Calculated properties

## HfZrS2Te2, neutral Te-site vacancy (next to 2 Hf and 1 Zr) in a sheet, 36-atom supercell
r2SCAN results
calculated widest gap near the Fermi level: 0.619 eV
calculated gap between filled and empty levels: 0.000 eV

## Li3Al2GaS6 (Cm, no. 8)
r2SCAN results
volume: 17.6 Å³ per atom

## cubic chromium nitride
r2SCAN results
remark: not the ground state
density of states within about 0.2 eV of the Fermi level: 0.429 states/eV per atom
mean Fermi velocity: 2.340 10⁵ m/s
spin polarisation near the Fermi level: 82.70 %
largest spin moment on one atom: 2.870 μB
expt.: ordered moment = 2.4 μB (for Cr, in the orthorhombic phase below the Néel point, by neutron diffraction)

## Cs6AlSb3 (P2_1/m, no. 11), Sn-for-Sb substitution (8-fold site), sublattice concentration 1/12
r2SCAN+D3(BJ) results
net spin moment of the cell: 1 μB
largest spin moment on one atom: 0.229 μB

## Ta3Ir5 (Cmmm, no. 65), neutral Ir-site vacancy (site 3 of 3), 32-atom supercell
r2SCAN results
density of states within about 0.4 eV of the Fermi level: 0.620 states/eV per atom

## SnHgS2 (P-1, no. 2)
LDA results
density of states within about 0.2 eV of the Fermi level: 0.378 states/eV per atom

## Pt2NiCu2Al7 (Cm, no. 8), neutral Al-on-Cu antisite defect (next to 5 Al and 3 Ni), 36-atom supercell, elemental reference states
optPBE-vdW results
remark: doubtful: it includes the strain energy of another functional's geometry
formation energy: 0.27 eV

## MnIn (P4/mmm, no. 123)
HSE06 results
remark: doubtful
volume: 20.3 Å³ per atom

## (11-20)-oriented HfPdNiAl surface (P-3m1, no. 164), t_film = 10.4 Å
HSE06 results
density of states within about 0.2 eV of the Fermi level: 0.420 states/eV per atom

## YHBrI, neutral H-site vacancy in a sheet, 36-atom supercell, elemental reference states
PBEsol results
formation energy: 1.14 eV

## Ni3GeSi, (11-20) surface slab, approximately 8 Å thick, indexed in the unit cell of the ordered structure
r2SCAN results
density of states within about 0.2 eV of the Fermi level: 0.501 states/eV per atom

## C14 TaV2
PBEsol results
density of states within about 0.4 eV of the Fermi level: 0.971 states/eV per atom